Eu2TiO4 (I4/mmm) | PBEsol+U | maximum spin magnetic moment on a single atom: 6.771 Bohr magnetons
intermetallic Nb3Mo3AgAl (No. 25), +2.4% axial strain in the [010] direction | PBEsol | calculated E_g: 0.00 eV
indium chromium tin oxide (In6CrSn2O9) (No. 225) | r2SCAN | magnetic moment per atom: 0.22 μB per atom
Na2HCl (R-3m), +1% biaxial strain in the (10-10) plane, other dimensions held | PET-OMat-S+D3(BJ) (machine-learned potential) | lowest optical phonon frequency at Γ (imaginary shown as negative): 131.7 cm^-1
P2Pb2S7 (No. 5), +1% axial strain in the [001] direction | HSE06@PBE | calculated lowest direct bandgap: 2.757 eV
strontium magnesium rhenium sulfide (Sr2MgReS6) (No. 87) | PBEsol | average volume per atom: 21.0 A^3/atom
barium manganese cobalt oxide (Ba4MnCoO6) (No. 9) | PBE+U | cell length a: 5.924 Å | lattice parameter b: 11.59 Å | cell length c: 12.67 Å | conventional unit cell angle β: 93.50 deg
ordered Hf0.25Zr0.75O2 (No. 38), biaxial ε_∥ = -1.5%, (001) plane | PBE | cell length a: 3.561 Å | lattice parameter b: 7.118 Å | cell length c: 10.61 Å | mass density: 7.166 g/cm^3 | average nearest-neighbor distance: 2.059 Å | shortest bond length from Hf to its first coordination sphere: 2.049 Å
RbLuSe2 (R-3m), -3% uniaxial strain along [0001] | PW91 | calculated lowest direct bandgap: 2.707 eV
barium aluminum titanium oxide (BaAl2TiO6) (No. 123) | SCAN | m_e*: 1.07 m_e
ordered Hf0.5Zr0.5O2 (No. 115), +1.5% (001) biaxial strain, out-of-plane dimension fixed | PBEsol | strain-induced change in total energy: 8.721 meV/atom | mean in-plane normal stress in the tension-positive convention: 8.737 GPa
cubic Hf3N4 (I-43d), +1% biaxial strain in the (111) plane | PET-MAD-S 1.6 (machine-learned potential) | average volume per atom: 10.9 A^3/atom [experiment: unstrained Hf3N4 (I-43d): volume = 10.75 Å³/atom (diffraction)]
barium strontium chromium oxide (BaSrCrO4) (No. 33) | r2SCAN | magnetic moment per atom: 0.29 μB per atom
gallium(II) sulfide, 2D slab | PBE+D3(BJ) (remark: without LO-TO splitting) | ω_max(Γ): 358 cm^-1
ordered Cd0.2Mg0.8S (No. 160) | PBEsol | m_h* (harmonic average over directions): 0.601 m_e
tungsten molybdenum nitride (WMo5N6) (No. 12), +3% axial strain in the [001] direction | PBEsol | average volume per atom: 10.0 A^3/atom
lead rhenium oxide (PbReO3) (No. 186) | PBEsol | average volume per atom: 15.8 A^3/atom
Ti4GaC2Bi (P-6m2), +1.5% uniaxial strain along [0001] | PBE | cell length a: 3.180 Å | cell length c: 13.82 Å | mass density: 6.781 g/cm^3 | average nearest-neighbor distance: 2.351 Å | shortest bond length from Ga to its first coordination sphere: 2.885 Å | first-shell Ga bond distance (max.): 3.180 Å
ordered Hf0.5Zr0.5S2 (No. 164), -0.8% axial strain in the [1-100] direction | GLLB-SC (remark: doubtful) | m_e*: 0.63 m_e
CdSSeZn (No. 156) | PBE | bulk modulus K: 52 GPa
InAlO3 (R3c) | r2SCAN | m_h* (harmonic average over directions): 2.753 m_e
LaOS (No. 64) | r2SCAN (remark: doubtful) | m_h* (harmonic average over directions): 0.914 m_e
α-diplatinum silicide | PBEsol | DOS within ~0.2 eV of E_F: 0.253 states/eV per atom | Fermi velocity averaged over the Fermi surface: 10.27 10⁵ m/s
barium magnesium phosphide (BaMg2P2) (No. 164), biaxial ε_∥ = +0.75%, (0001) plane | WC | m_h* (harmonic average over directions): 0.323 m_e | strain-induced change in total energy: 0.883 meV/atom | mean in-plane normal stress in the tension-positive convention: 0.843 GPa